First-principles data

1. tetragonal O2PbTeTi (space group P4/mmm): SevenNet-l3i5 (machine-learned potential) E_form -1.28 eV atom⁻¹
2. cubic Co4MoTi (space group F-43m): PET-OMat-S (machine-learned potential) bulk modulus B 196 GPa
3. RbCoFeF6 (space group C2/m): PBE+U magnetization M 0.33 μ_B/atom
4. monoclinic MgO2Zn (space group Cm), +2.4% uniaxial strain along [010]: TPSS me* 0.26 m_0
5. monoclinic Cl2V (space group C2/m): PBE+D3(BJ) volume 20.2 Å^3/atom
6. tetragonal AgLiO (space group P4/mmm): DFT (PBE) volume 12.3 Å^3/atom
7. cubic AsLa (space group F-43m): DFT (LDA) bulk modulus B 48 GPa [experiment: AsLa (Fm-3m): bulk modulus = 92 GPa]
8. cubic MoPtTi2 (space group Fm-3m): LDA (VWN) N(E) within ~0.2 eV of EF 0.393 states/eV per atom, mean Fermi speed 3.600 10⁵ m/s
9. orthorhombic AlGaNP (space group Pmm2), +2% biaxial strain in the (001) plane, other dimensions held: r2SCAN+D3(BJ) strain-induced change in total energy 10.55 meV atom⁻¹, average in-plane stress (σxx + σyy)/2 (tensile > 0) 5.518 GPa
10. Cd2Hg2SeTe3 (space group R3m), +0.75% biaxial strain in the (0001) plane: DFT (r2SCAN) volume 34.1 Å^3/atom
11. hexagonal AgCo4Rh (space group P-6), +1.5% biaxial strain in the (10-10) plane: DFT (PBE) N(E) within ~0.2 eV of EF 0.879 states/eV per atom, spin polarization P close to the Fermi level -69.34 %, maximum site-projected spin moment 1.810 μ_B, strain-induced change in total energy 5.101 meV atom⁻¹, average in-plane stress (σxx + σyy)/2 (tensile > 0) 4.318 GPa
12. rhombohedral C3NZr4 (space group R-3m), -0.75% biaxial strain in the (0001) plane: DFT (PBEsol) (0001) out-of-plane strain 0.425 %
13. PbSnO3 (space group Amm2), +1.5% biaxial strain in the (010) plane: DFT (PBE) strain-induced change in total energy 4.115 meV atom⁻¹, average in-plane stress (σxx + σyy)/2 (tensile > 0) 3.170 GPa
14. WReO6, sheet, +4.8% biaxial strain in its plane: DFT (LDA) (remark: doubtful) N(E) within ~0.2 eV of EF 0.290 states/eV per atom
15. R8 Ge (space group R-3), at 2.5 GPa: DFT (PBE) volume 20.7 Å^3/atom [experiment: Ge (Fd-3m) at ambient pressure: volume = 22.63 Å³/atom (diffraction)]
16. orthorhombic Ga2InN7Sc2Y2 (space group Imm2), +2% biaxial strain in the (010) plane: DFT (r2SCAN) first-shell In bond distance (max.) 2.448 angstrom, (010) out-of-plane strain -1.505 %
17. monoclinic C5Ta4Zr (space group C2/m), +1.6% biaxial strain in the (001) plane: PET-MAD-S 1.6 (machine-learned potential) strain-induced change in total energy 9.310 meV atom⁻¹, average in-plane stress (σxx + σyy)/2 (tensile > 0) 7.955 GPa
18. rhombohedral perovskite GeI3Rb, +3% biaxial strain in the (10-10) plane: rSCAN (remark: doubtful: the k-mesh, or the interpolation on it, may be too coarse) me* 0.36 m_0
19. tetragonal Hf2O8TiZr (space group I-4): CHGNet 0.3.0+D3(BJ) (machine-learned potential) volume 11.0 Å^3/atom
20. hexagonal S2Se2TaW (space group P-6m2): DFT (LDA) N(E) within ~0.2 eV of EF 0.434 states/eV per atom
21. 2H-Au, +1.6% biaxial strain in the (11-20) plane, other dimensions held: PBEsol+SOC mean Fermi speed 11.23 10⁵ m/s
22. γ-Si3N4 (space group Fd-3m): DFT (r2SCAN) theoretical bandgap energy 3.89 eV [experiment: band gap = 4.8 eV (c (cubic))]
23. monoclinic Au7InO4 (space group C2/m), +3% biaxial strain in the (100) plane: PW91 theoretical Eg^dir 0.654 eV
24. hexagonal Cd2SSe (space group P6_3mc): DFT (PBEsol) theoretical density 5.265 g/cm^3, mean nearest-neighbour distance 2.554 angstrom, a-axis lattice constant 4.215 angstrom, lattice parameter c 13.77 angstrom, average of the 4 shortest interatomic distances from the Cd site 2.582 angstrom